{"compound": "Sr₄Sb₂O", "space_group": "No. 107", "method": "HSE06", "theoretical lowest direct bandgap [eV]": 1.69}
{"compound": "ReGa3", "space_group": "Pnma", "method": "r2SCAN", "density [g/cc]": 10.19, "energy relative to the most stable decomposition products [meV atom⁻¹]": 20, "Fermi-level density of states [per eV per atom]": 0.25}
{"compound": "NaPF₆", "space_group": "No. 149", "experimental value": "NaPF6 (Fm-3m): density = 2.369 g/cm³ (298 K)", "method": "r2SCAN", "density [g/cc]": 2.82, "cohesive energy per atom [eV per atom]": 4.17}
{"compound": "PbI₂", "space_group": "No. 59", "experimental value": "PbI2 (R-3m): volume = 41.84 Å³/atom (diffraction)", "method": "r²SCAN+rVV10", "V/N [Å³/atom]": 43.1}
{"compound": "KNO₂", "space_group": "No. 8", "experimental value": "formation enthalpy = -370.2 kJ/mol, or -0.9592 eV/atom (monoclinic, 298 K)", "method": "r2SCAN", "E_form [eV per atom]": -0.98}
{"compound": "TlSbSe₂", "space_group": "No. 8", "method": "r²SCAN+rVV10", "density [g/cc]": 6.84, "energy relative to the most stable decomposition products [meV atom⁻¹]": 31, "cohesive energy per atom [eV per atom]": 3.00}
{"compound": "Ti2AlN", "space_group": "P63/mmc", "method": "r2SCAN", "E_form [eV per atom]": -1.29}
{"compound": "TlSbTe₂", "space_group": "No. 166", "method": "HSE06", "theoretical bandgap [eV]": 0.32}
{"compound": "PdNa", "space_group": "No. 194", "method": "r2SCAN", "remark": "the magnetic order is undecided", "largest local moment [Bohr magnetons]": 0.22, "net magnetization [T]": 0.05, "absolute DOS spin polarization at EF [%]": 70, "energy of the lowest non-ferromagnetic order relative to the ferromagnetic state [meV per magnetic atom]": 0.1}
{"compound": "ZrMnN₂", "space_group": "No. 13", "method": "r2SCAN", "bulk modulus B0 [GPa]": 189}
{"compound": "CaWO4", "space_group": "P2/c", "experimental value": "CaWO4 (I41/a): bulk modulus = 78 GPa", "method": "a learned potential, Reuss's bound at 300 K, on a structure that the potential relaxed and DFT didn't", "MLIP-predicted bulk modulus (Reuss average) at 300 K [GPa]": 63.9}
{"compound": "SrCd5", "space_group": "P6/mmm", "method": "r2SCAN", "V/N [Å³/atom]": 25.0}